{"formula": "KBa6Sc", "sg": "P-6m2, no. 187", "xc": "PW91", "calculated E_gap [eV]": 0.00}
{"formula": "cubic strontium titanium oxide", "xc": "GW (G0W0@PBEsol)", "calculated E_gap [eV]": 3.52, "experimental value": "band gap 3.2 eV (298 K)"}
{"formula": "Ga4Al2PAs5", "sg": "P3m1", "xc": "DFT-PBE", "calculated E_gap [eV]": 0.84}
{"formula": "AgAu2N", "sg": "P4/mmm", "case": "-1% biaxial strain in the (001) plane", "xc": "DFT-PBEsol", "calculated E_gap [eV]": 0.00}
{"formula": "ScBN2", "sg": "R3, no. 146", "case": "lattice fixed to that of AlBN2", "xc": "r2SCAN+rVV10", "calculated E_gap [eV]": 0.77}
{"formula": "Ru2CoNiAl4", "sg": "Cmmm", "xc": "DFT-PBEsol", "calculated E_gap [eV]": 0.00}
{"formula": "alpha-lithium gallium oxide", "sg": "R-3m, no. 166", "case": "+1.2% uniaxial strain parallel to [11-20]", "xc": "PBE0@PBE", "calculated E_gap [eV]": 6.37, "experimental value": "unstrained LiGaO2 (Pna21): band gap 5.6 eV (powder, optical band gap)"}
{"formula": "cadmium(II) fluoride (CdF2)", "sg": "P4_2/mnm, no. 136", "case": "at p = 2.5 GPa", "xc": "HSE06@PBE", "calculated E_gap [eV]": 4.82, "experimental value": "CdF2 (Fm-3m) at ambient pressure: band gap 8.0 eV (approximate)"}
{"formula": "Sn3Si5Ge8", "sg": "Cm, no. 8", "case": "ordered, space group Cm, 46% unlike pairs", "xc": "revTPSS", "calculated E_gap [eV]": 0.00}
{"formula": "HfSeS", "sg": "P-3m1, no. 164", "case": "(0001)-plane biaxial strain: +1.5%", "xc": "LDA (VWN)", "calculated E_gap [eV]": 0.24}
{"formula": "WReSe2Te2", "sg": "P-6m2, no. 187", "xc": "PBE+D3(BJ)", "calculated E_gap [eV]": 0.00}
{"formula": "palladium(II) sulfide (PdS)", "sg": "P6_3mc, no. 186", "xc": "DFT-PBE", "calculated E_gap [eV]": 0.00, "experimental value": "PdS (P42/m): band gap 1.6 eV"}